monoclinic Gd2AsP5 in C2/m | PBE+U | max. atomic spin moment ms 6.910 μB
orthorhombic Nb2Bi2EuO9 in Cmc21 | PBE+U | max. atomic spin moment ms 6.670 μB
orthorhombic Mn3V3Li4O12 in F222 | DFT-r2SCAN | max. atomic spin moment ms 3.970 μB
Mn2HfTiO6 in R3 | DFT-PBEsol | max. atomic spin moment ms 4.336 μB
tetragonal NbVO4 in P-421m, ferromagnetic | PBE+U | max. atomic spin moment ms 1.799 μB
orthorhombic VCr2O5 in Cmcm | DFT-r2SCAN | max. atomic spin moment ms 2.860 μB
rhombohedral Pd4ZrEuAs2 in R-3m, at p = 2 GPa | DFT-PBEsol | max. atomic spin moment ms 6.468 μB
orthorhombic Ru3Mn2Si3 in Pbam | DFT-PBE | max. atomic spin moment ms 2.260 μB
tetragonal ferrous fluoride in P42/mnm | PBE+U | max. atomic spin moment ms 3.642 μB [lab value: ordered moment = 4 μB (for Fe, 23 K)]
rhombohedral manganese(II) selenide in R-3m | DFT-PBEsol | max. atomic spin moment ms 4.081 μB
orthorhombic VCdO3 in Cmmm | B3LYP | max. atomic spin moment ms 0.812 μB
hexagonal Zn3IrGd2 in P63/mmc | PBE+U | max. atomic spin moment ms 7.000 μB
monoclinic Nb2MnSr6O12 in C2/m | DFT-r2SCAN | max. atomic spin moment ms 4.440 μB
CrAgP2Se6, isolated sheet | DFT-r2SCAN | max. atomic spin moment ms 2.982 μB
monoclinic H12CrN4Cl2I in C2/m | PBE0 | max. atomic spin moment ms 2.968 μB
CdMn2SnO6 in P-3m1 | optB88-vdW | max. atomic spin moment ms 3.398 μB
hexagonal manganese(II) telluride in P63/mmc, at p = 3 GPa | DFT-r2SCAN | max. atomic spin moment ms 4.241 μB [lab value: MnTe (NiAs type, P63/mmc) at ambient pressure: ordered moment = 5 μB (for Mn)]
grattarolaite (Fe3PO7) in R3m, (0001) biaxial strain, ε = +1.2% | mBJ (remark: not the ground state) | max. atomic spin moment ms 4.183 μB [lab value: unstrained Fe3PO7 (rhombohedral, non-centrosymmetric, R3m): ordered moment = 4.3 μB (powder, for Fe)]
tetragonal VTiO4 in I-4m2, uniaxial strain ε = +2.4% along [001] | DFT-HSE06 | max. atomic spin moment ms 0.901 μB
orthorhombic MnNiLiO4 in Imma | PBE+U | max. atomic spin moment ms 3.130 μB
vanadium diselenide, isolated sheet | DFT-HSE06 | max. atomic spin moment ms 1.299 μB
orthorhombic VBiLiO4 in Imma | PBE+U | max. atomic spin moment ms 1.080 μB
NiPS3 in C2/m, +1% biaxial strain in the (001) plane, other dimensions held | DFT (LDA) | max. atomic spin moment ms 0.968 μB [lab value: unstrained NiPS3 (monoclinic layered honeycomb, C2/m): ordered moment = 1.05 μB (for Ni, quoted from earlier experiment)]
orthorhombic Ni2FeMgB2 in C222 | DFT-PBE | max. atomic spin moment ms 1.420 μB
monoclinic potassium tetrachloroferrate(III) in P21/c, ↑↓↑↓ spin stacking of (010) planes | DFT-PBEsol | max. atomic spin moment ms 3.721 μB | ΔE relative to the FM-initialized calculation -4.82 meV per Fe atom
LiCr3O8 in Pnnm, +2% uniaxial strain along [001] | DFT-PBEsol (remark: not the ground state) | max. atomic spin moment ms 2.087 μB | E(ε) − E(0) 2.422 meV per atom | uniaxial normal stress (compression negative) 3.398 GPa
ZnMn2O4 in I41/amd, -2.4% uniaxial strain along [001] | DFT-PBE (remark: not the ground state) | max. atomic spin moment ms 3.828 μB
rhombohedral FeRhSr3O6 in R-3c | PBE+U | max. atomic spin moment ms 4.210 μB
orthorhombic VAsBr in Cmmm, at p = 2 GPa | HSE03 | max. atomic spin moment ms 2.128 μB
tetragonal CrRuBa4O8 in P4/mmm | PBE+U | max. atomic spin moment ms 2.730 μB
trigonal Ta2Co2Li2O9 in P-3c1 | PBE+U | max. atomic spin moment ms 0.000 μB
tetragonal Bi2Mn2Ba in I4/mmm | DFT (LDA) | max. atomic spin moment ms 3.668 μB [lab value: ordered moment = 3.83 μB (for Mn, at 4 K, by neutron diffraction, on a single crystal)]